DFT results

β-tellurium trioxide, +0.8% biaxial strain in the (10-10) plane | HSE03 | theoretical E_gap: 2.57 eV; vs experiment: unstrained TeO3 (VF3-type rhombohedral (phase I, beta-TeO3), R-3c): band gap = 3.25 eV (powder)
Hg2Zn5S5Te2 (R3m) | GGA-PBEsol | lowest Γ-point phonon frequency excluding acoustic modes (imaginary reported as negative): 21.05 cm⁻¹
BaCrNiAs2 (I-4m2), at 16 GPa | optPBE-vdW | mean atomic volume: 17.9 Å³ per atom
SrIn2O4 (Ama2) | SevenNet-0 (machine-learned potential) | heat of formation: -1.84 eV/atom
Sc3ZnGa3Ge2 (P-62m) | HSE12 | DOS near E_F (about ±0.2 eV): 0.263 states/eV per atom
NiZnGa (Amm2) | r²SCAN | mean atomic volume: 14.8 Å³ per atom
SnGe5 (P3m1), at 6 GPa | r²SCAN | lowest Γ-point phonon frequency excluding acoustic modes (imaginary reported as negative): 43.85 cm⁻¹
4H-zinc(II) sulfide (P63mc), -0.8% uniaxial strain along [0001] | r²SCAN | strain averaged over the two transverse directions: 0.183 %
GaAlN2 (R3m), at 6 GPa | PBEsol on HSE06 bands + SOC (remark: doubtful) | μ_h along c at room temperature: 17.31 cm²/(V s); vs experiment: Al0.5Ga0.5N (alloy, wurtzite, P63mc): hole mobility = 2.7 cm²/(V s) (film, 2.2e+17 carriers per cm³, p-type, Mg-doped, on AlN/sapphire template)
LaBi2O4Br (P4/mmm), +1.6% uniaxial strain along [100], other dimensions held | r²SCAN | static ε_r: 41.4
Sn2Si3 (Cm) | GGA-PBEsol | DOS near E_F (about ±0.4 eV): 0.111 states/eV per atom
NbGa (Cmcm) | r²SCAN (remark: without LO-TO splitting) | top zone-centre optical mode: 299 cm⁻¹